DFT results

| crystal | space group | system | functional | remark | result | experimental value |
|---|---|---|---|---|---|---|
| HfTiN2 | P3m1 | - | MACE-MPA-0 (machine-learned potential) | - | elastic stiffness c44 157.7 GPa; Poisson's ratio (Hill) 0.269; polycrystalline longitudinal sound velocity 6.786 km/s; v_t (polycrystal) 3.816 km/s; θ_D^el 574.2 K | - |
| c-hafnium dioxide | - | - | vdW-DF-cx+U | - | polycrystalline shear modulus in the Voigt-Reuss-Hill approximation 119.0 GPa; isotropic Young's modulus in the Voigt–Reuss–Hill (VRH) scheme 311.0 GPa; elastic stiffness c11 589.5 GPa; elastic stiffness c12 108.6 GPa; elastic stiffness c44 71.13 GPa | HfO2 (P21/c): shear modulus 109.2 GPa (powder, sonic resonance at room temperature), Young's modulus 283.6 GPa (powder, sonic resonance at room temperature) |
| VNb2TaO8 | P2/m | -1% uniaxial strain along [100] | PBE | doubtful | N(E) within ~0.4 eV of E_F 0.462 states/eV per atom; spin polarization near E_F 33.20 %; maximum spin magnetic moment on a single atom 1.928 μ_B; E(ε) − E(0) -36.74 meV atom⁻¹ | - |
| SnZrO3 | P4mm | - | LDA | - | conduction-band effective mass 0.35 m_0 | - |
| anti-CdI2-type tantalum hemicarbide | - | -0.5% biaxial strain in the (0001) plane | PBEsol | doubtful: the k-mesh, or the interpolation on it, may be too coarse | N(E) within ~0.2 eV of E_F 0.230 states/eV per atom; ⟨v_F⟩ 4.007 10⁵ m/s | - |
| Hg2GeSe4 | I-4 | +1% biaxial strain in the (100) plane | LDA | - | E(ε) − E(0) 0.701 meV atom⁻¹; average in-plane stress (tensile positive) 0.438 GPa | - |
| Cd2SeTe | R3m | -1% biaxial strain in the (0001) plane | PBE+D3(BJ) | without LO-TO splitting | highest optical phonon frequency at Γ 179 cm⁻¹ | - |
| In2Ga3Sb5 | R3m | - | SevenNet-l3i5 (machine-learned potential) | - | ΔE_f -0.11 eV/atom | - |
| Sb2SSeI2 | P2_1/m | -1.6% uniaxial strain along [001] | PET-MAD-S 1.6+D3(BJ) (machine-learned potential) | - | E(ε) − E(0) 0.490 meV atom⁻¹; uniaxial stress (+ tensile, − compressive) -0.327 GPa | - |
| InGaPSb | Pmm2 | - | PET-OMat-S (machine-learned potential) | - | compression modulus 50 GPa | - |
| bcc Fe | Im-3m | - | PBEsol | - | average volume per atom 10.9 Å³/atom | volume 11.64 Å³/atom (10 K, diffraction) |
| cadmium(II) sulfide | P-6m2 | - | LDA | doubtful: it includes the strain energy of another functional's geometry | energy difference ΔE with respect to the zincblende phase 258.8 meV atom⁻¹ | - |
| Ga2SbCl | P-6m2 | - | rev-vdW-DF2 | - | average volume per atom 28.6 Å³/atom | - |
| Cs2LaLuS4 | C2/m | - | PBE | - | ΔE_f -1.84 eV/atom | - |
| KLiTaNbO6 | R3 | - | SevenNet-0 (machine-learned potential) | without LO-TO splitting | highest optical phonon frequency at Γ 898 cm⁻¹ | - |
| PbGeBr4 | C2/m | - | PBE | - | lowest ω_opt(Γ) (< 0 if imaginary) -91.60 cm⁻¹ | - |
| tetragonal perovskite lead titanium oxide | - | +2% biaxial strain in the (001) plane | PBE | doubtful | conduction-band effective mass 0.76 m_0 | - |
| Co | Im-3m | - | LDA | - | magnetization M 1.67 μ_B/atom | saturation moment per atom 1.41 μB (bcc) |
| zirconium orthosilicate | Cmmm | at 6 GPa | PBE | - | calculated minimum direct band gap 1.435 eV | - |
| InGaAlAs3 | P3m1 | on the lattice of InGaAlP3 | HSE03 | - | calculated electronic band gap 1.35 eV | - |
| TiWTaC3 | P3m1 | -0.5% biaxial strain in the (0001) plane | PBEsol | - | N(E) within ~0.2 eV of E_F 0.343 states/eV per atom; E(ε) − E(0) 0.977 meV atom⁻¹; average in-plane stress (tensile positive) -2.932 GPa | - |
| MoV3O8 | C2/m | - | r²SCAN | - | ΔE_f -2.50 eV/atom | - |
| RhCo4Ag | P-6 | - | MACE-MPA-0 (machine-learned potential) | - | ΔE_f 0.25 eV/atom | - |
| LuBiAl2O6 | Fm-3m | - | MACE-MPA-0 (machine-learned potential) | without LO-TO splitting | highest optical phonon frequency at Γ 835 cm⁻¹ | - |
| CaLuScTe2Se2 | P2/m | - | optB88-vdW | - | average volume per atom 29.2 Å³/atom | - |
| V3MoO6 | R3 | - | PBEsol | - | magnetization M 0.31 μ_B/atom | - |
| VGeSi | P4mm | - | LDA | - | N(E) within ~0.4 eV of E_F 0.443 states/eV per atom | - |
| Si3N2P2 | P2_1/m | - | LDA | - | average volume per atom 14.0 Å³/atom | - |
| Ru2Ni | P4/nmm | - | r²SCAN | - | N(E) within ~0.2 eV of E_F 1.217 states/eV per atom | - |
| RbFe2Se3 | Cmcm | on the lattice of CsFe2Se3 | r²SCAN | - | N(E) within ~0.4 eV of E_F 0.633 states/eV per atom; spin polarization near E_F 9.38 %; maximum spin magnetic moment on a single atom 3.101 μ_B | - |
| Li2NbBiO6 | R3 | - | SevenNet-0 (machine-learned potential) | - | polycrystalline shear modulus in the Voigt-Reuss-Hill approximation 23.31 GPa; isotropic Young's modulus in the Voigt–Reuss–Hill (VRH) scheme 62.34 GPa; elastic stiffness c11 143.8 GPa; elastic stiffness c12 72.62 GPa; elastic stiffness c13 21.64 GPa; elastic stiffness c33 90.57 GPa | - |
| HZO | I-4m2 | - | rev-vdW-DF2 | - | lowest ω_opt(Γ) (< 0 if imaginary) 119.7 cm⁻¹ | - |